Computed values

In the lab, AgFeS2 (I-42d) shows a band gap of 0.88 eV (nanostructure, optical measurements on nanowire ensembles).
Task: estimate the PBE0 result for AgFeS2 (I-42d).
Answer: calculated max. energy gap near E_F 2.590 eV, calculated energy gap between occupied and unoccupied states 2.590 eV and maximum local spin moment 3.732 Bohr magnetons

Q: What does HSE06 hybrid DFT give for an arsenic atom occupying a phosphorus lattice site (As(P)) (site 2 of 2) in Mg2NaKP2 (P4mm) (1 in 8)?
A: The calculated max. energy gap near E_F is 2.102 eV and the calculated energy gap between occupied and unoccupied states is 2.102 eV.

Q: What does HSE06 hybrid DFT give for a selenium atom occupying a tellurium lattice site (Se(Te)) in TiAu3NaTe4 (P-43m) (25% Se)?
A: The calculated max. energy gap near E_F is 1.182 eV and the calculated energy gap between occupied and unoccupied states is 1.182 eV.

Task: estimate the HSE06 hybrid DFT result for a tin atom occupying an arsenic lattice site (Sn(As)) in Ga3PAsSb (P-4m2) (1 in 4).
Answer: calculated max. energy gap near E_F 0.442 eV and calculated energy gap between occupied and unoccupied states 0.000 eV

Task: estimate the HSE06+D3(BJ) result for a zinc atom occupying a copper lattice site (Zn(Cu)) in Cu2PtC6N8H6 (P-3m1) (1 in 6).
Answer: calculated max. energy gap near E_F 2.617 eV, total spin magnetic moment of the cell 1 Bohr magnetons and maximum local spin moment 0.139 Bohr magnetons

Task: estimate the revM11 result for a mercury atom occupying a cadmium lattice site (Hg(Cd)) in Cd2Si2PAs3 (C2) (1 in 8).
Answer: calculated max. energy gap near E_F 5.737 eV and calculated energy gap between occupied and unoccupied states 5.737 eV

Q: What does AM05 give for the neutral gallium vacancy (V(Ga)) in GaBiO3 (P21/c) (40-atom cell)?
A: The calculated max. energy gap near E_F is 1.869 eV and the calculated energy gap between occupied and unoccupied states is 0.123 eV.

Q: What does DD-RSH-CAM give for a sulfur atom occupying an oxygen lattice site (S(O)) (site 1 of 3) in Zn2CdO3 (Cc) (1 in 18)?
A: The calculated max. energy gap near E_F is 2.444 eV and the calculated energy gap between occupied and unoccupied states is 2.444 eV.

Task: estimate the HSE06 hybrid DFT result for Zn2CdSTe2 (I-4m2).
Answer: calculated max. energy gap near E_F 1.697 eV and calculated energy gap between occupied and unoccupied states 1.697 eV

Experiment gives Bi2MgO6 (P42/mnm) a band gap of 1.8 eV (approximate, n-type conducting).
Q: What does HSE06 hybrid DFT give for an arsenic atom occupying a bismuth lattice site (As(Bi)) in trirutile-type Bi2MgO6 (1 in 8)?
A: The calculated max. energy gap near E_F is 1.185 eV and the calculated energy gap between occupied and unoccupied states is 1.185 eV.

In the lab, GaS (3-layer polytype, R-3m) shows a band gap of 2.55 eV (film, room-temperature photoluminescence).
Task: estimate the AK13 result for a cobalt atom occupying a gallium lattice site (Co(Ga)) in GaS (R-3m) (1 in 14).
Answer: calculated max. energy gap near E_F 1.265 eV and calculated energy gap between occupied and unoccupied states 0.815 eV

When In0.75Ga0.25P (P63mc) is measured, the band gap is 1.6 eV (nanostructure, 10 K, photoluminescence assigned to band-to-band emission).
Task: estimate the DFT-LDA result for Ge substituting for Ga in In3GaP4 (P-4m2) (1 in 4).
Answer: calculated max. energy gap near E_F 0.214 eV and calculated energy gap between occupied and unoccupied states 0.000 eV

Q: What does HSE06 hybrid DFT give for Co substituting for Hg in Cu2HgSiS4 (Pmn21) (1 in 4)?
A: The calculated max. energy gap near E_F is 1.898 eV, the calculated energy gap between occupied and unoccupied states is 1.898 eV, the total spin magnetic moment of the cell is 3 Bohr magnetons and the maximum local spin moment is 2.593 Bohr magnetons.

Task: estimate the HSE06 hybrid DFT result for a nitrogen atom occupying an oxygen lattice site (N(O)) (site 1 of 9) in US2O9 (P-1) (1 in 18) (remark: doubtful).
Answer: calculated max. energy gap near E_F 2.641 eV

As measured, Sn3O4 (P21/c) has a band gap of 2.46 eV (powder, nanostructure, UV-vis diffuse reflectance).
Task: estimate the r2SCAN meta-GGA result for Sn3O4 (P21/c).
Answer: calculated max. energy gap near E_F 2.091 eV and calculated energy gap between occupied and unoccupied states 2.091 eV

Task: estimate the N12-SX result for a zirconium atom occupying a barium lattice site (Zr(Ba)) (4-fold site) in palmierite-type Nb2Ba3O8 (R-3m) (1 in 6) (remark: doubtful: the moment doesn't fit the electron count, so bands are partly filled on this k-mesh).
Answer: calculated max. energy gap near E_F 4.169 eV, calculated energy gap between occupied and unoccupied states 0.000 eV, total spin magnetic moment of the cell 1 Bohr magnetons and maximum local spin moment 0.349 Bohr magnetons